DFT results

Formula, Space group, System, Functional, Remark, Result, expt.
Mn₄TlAl, "Cmmm, no. 65", -, HSE, -, D(E) averaged from about 0.2 eV below to about 0.2 eV above EF 0.522 states/eV per atom, -
Sc₂SrSnO₆, "R3, no. 146", lattice parameters set to Sc₂CaSnO₆ values, HSE, -, theoretical direct band gap 5.246 eV, -
Mo₂C, "P3̄m1, no. 164", -, HSE, -, D(E) averaged from about 0.2 eV below to about 0.2 eV above EF 0.380 states/eV per atom; Fermi-surface average of vF 7.715 10⁵ m/s, -
SrAlInSnO6, R3, "+2% biaxial strain in the (11-20) plane, other dimensions held", HLE16, -, theoretical electronic band gap 3.8 eV, -
Li3BiSe4, Cmmm, -, GGA-PBEsol, without LO-TO splitting, top zone-centre optical mode 308 cm⁻¹, -
Ca₃PbS₄, "P4/mmm, no. 123", -, LDA, -, theoretical direct band gap 1.115 eV, -
MgPbSSe, "C2/m, no. 12", -, HISS, -, ΘD (elastic) 255.4 K, -
MgCd₅S₆, "R3, no. 146", lattice parameters set to MgCd₅Se₆ values, GGA-PBEsol, without LO-TO splitting, top zone-centre optical mode 250 cm⁻¹, -
TlGa₂Al₃As₆, "P3m1, no. 156", -, PBEsol+SOC, -, atomic volume 24 A^3/atom, -
VMoF₆, "R3̄, no. 148", -, OFR2, doubtful, CBM effective mass 1.88 mₑ, -
NiFe₅, "P2/m, no. 10", -, r²SCAN, -, "⟨dNN⟩ (Fe site, 12-fold coordination) 2.562 Å", -
Ba2AsP7, P1, -, GGA-PBEsol, doubtful, "average ε∞ 12.52; n_avg (long-wavelength limit, mean over directions) 3.538", -
Rb₂SCl₆, "Fm3̄m, no. 225", uniaxial strain ∥ [111]: +1%, PBEsol+D3(BJ), -, "lowest zone-center optical phonon frequency (negative if imaginary) 59.88 cm⁻¹; average ε∞ 4.059; n_avg (long-wavelength limit, mean over directions) 2.015; ne − no -0.014", -
ScRu2Ga, Fm-3m, -, PBEsol+DMFT, -, theoretical electronic band gap 0.0 eV, -
TiIr2Ga, Fm-3m, -, GGA-PBEsol, -, "calculated density 14.66 g/cc; ⟨dNN⟩ 2.643 Å; lattice parameter a 6.104 Å; ⟨dNN⟩ (Ti site, 8-fold coordination) 2.643 Å", -
Cu2GaAlS3Se, P1, on the lattice of Cu2InAlS3Se, r²SCAN, -, "⟨dNN⟩ 2.339 Å; ⟨dNN⟩ (Ga site, 4-fold coordination) 2.370 Å", -
MgIn₂SeS₃, "P1, no. 1", -, GGA-PBEsol, -, static dielectric constant ε0 9, -
La₄S₂TeSeH₄, "C2/m, no. 12", -, PET-OMat-S (machine-learned potential), -, "Hill-averaged shear modulus GH 42.52 GPa; E_Hill 105.8 GPa; ω_max(Γ) of the simulation cell 1064 cm⁻¹; E_mix (ref. La₂STeH₂ and La₂SSeH₂, both P3̄m1) 10.22 meV/atom; Poisson's ratio (Voigt–Reuss–Hill average) 0.244; longitudinal wave speed cL in a polycrystal 4.634 km/s", -
In₅P₄Sb, "I4̄m2, no. 119", -, evGW0@r2SCAN, -, theoretical electronic band gap 0.8 eV, -
TaNb2Si2, P4/mbm, -, LDA, -, D(E) averaged from about 0.2 eV below to about 0.2 eV above EF 0.622 states/eV per atom, -
KAuS₂, "Pmmm, no. 47", -, LDA, -, atomic volume 24 A^3/atom, -
Ta₂W₂CN₃, "Pmm2, no. 25", -, GGA-PBEsol, -, atomic volume 10 A^3/atom, -
ScPt₅Si, "P4/mmm, no. 123", -, GGA-PBEsol, -, "lowest zone-center optical phonon frequency (negative if imaginary) 83.22 cm⁻¹; phonon contribution to the basal-plane electrical resistivity at 300 K 10.03 μΩ·cm; ρc (phonon-limited, 300 K) 15.06 μΩ·cm; electron-phonon coupling parameter 0.185; electronic mean free path ℓ at 300 K 18.25 nm", -
Gd2Ni2Si5Ge, Amm2, -, GGA-PBEsol, -, atomic volume 16 A^3/atom, -
RbNaZnS₂, "C2/c, no. 15", sheared by +3.6% between the [010] and [100] axes, LDA, -, E_strained − E_unstrained 1.443 meV/atom; σ_shear 0.531 GPa, -
PdO₂F, "C222₁, no. 20", -, GGA-PBEsol, -, ΘD (elastic) 330.8 K, -
NaInSe₂, "R3̄m, no. 166", -, vdW-DF2, -, atomic volume 27 A^3/atom, volume = 23.79 Å³/atom (diffraction)
Sc₄HfZrIn₂, "I4/mmm, no. 139", -, LDA, -, atomic volume 21 A^3/atom, -
TaTi₂Co₉, "P3̄m1, no. 164", -, r2SCAN+rVV10, doubtful: the cell and its end members may not have kept one structure, "E_mix (ref. TiCo₃ and TaCo₃, both Pm3̄m) 62.39 meV/atom", -
SiGe3N4, Pm, -, r2SCAN+D3(BJ), -, theoretical electronic band gap 1.6 eV, -
Sn2OFI, Cmme, -, r²SCAN, -, heat of formation -1.4 eV atom⁻¹, -
Hf2ZrGa3, Cmmm, +1.5% biaxial strain in the (001) plane, r2SCAN+SOC, -, theoretical electronic band gap 0.0 eV, -